DFT results

- inverse Heusler Fe2CoSi, -0.75% biaxial strain in the (001) plane: hybrid DFT (HSE06) (remark: doubtful: the cells may be in different spin or electronic states, so their differences needn't come from the stated change) total magnetic moment per atom 1.75 μ_B/atom [experiment: unstrained Fe2CoSi (F-43m): saturation moment per atom = 1.3 μB (polycrystal, 1.8 K, SQUID magnetometry)]
- Hf2SnVSe8 in P3m1: DFT (r2SCAN) total magnetic moment per atom 0.08 μ_B/atom
- L12 FePt3: r2SCAN+SOC (remark: not the ground state) total magnetic moment per atom 1.16 μ_B/atom [experiment: FePt3 (disordered, Fm-3m): saturation moment per atom = 1 μB (disordered by plastic deformation, 24.9 at.% Fe)]
- Hg2MnZnS2Se2 in P1, #1, -1.5% biaxial strain in the (001) plane: r2SCAN+rVV10 total magnetic moment per atom 0.00 μ_B/atom
- CoFeSb in P4/nmm, #129: PBEsol+SOC total magnetic moment per atom 1.30 μ_B/atom
- Fe3PbSn2 in P6/mmm: WC (remark: not the ground state) total magnetic moment per atom 1.06 μ_B/atom
- FePtNi10 in C2/m, #12, -2.4% uniaxial strain along [010], other dimensions held: r2SCAN+rVV10 total magnetic moment per atom 0.90 μ_B/atom
- CoAuCu in P3m1, +3% biaxial strain in the (11-20) plane: MS-B86bl total magnetic moment per atom 0.62 μ_B/atom
- Mn2OsSi in Pmmm, #47: PBEsol+SOC (remark: doubtful) total magnetic moment per atom 0.50 μ_B/atom
- WPtNi in P4/nmm, #129: DFT (LDA) total magnetic moment per atom 0.16 μ_B/atom
- Zr3MnO in Pm-3m, #221, -3% uniaxial strain along [110]: BEEF-vdW total magnetic moment per atom 0.54 μ_B/atom
- InFeB2O6 in R-3, #148, +2% uniaxial strain along [11-20]: PBEsol+U (remark: not the ground state) total magnetic moment per atom 0.50 μ_B/atom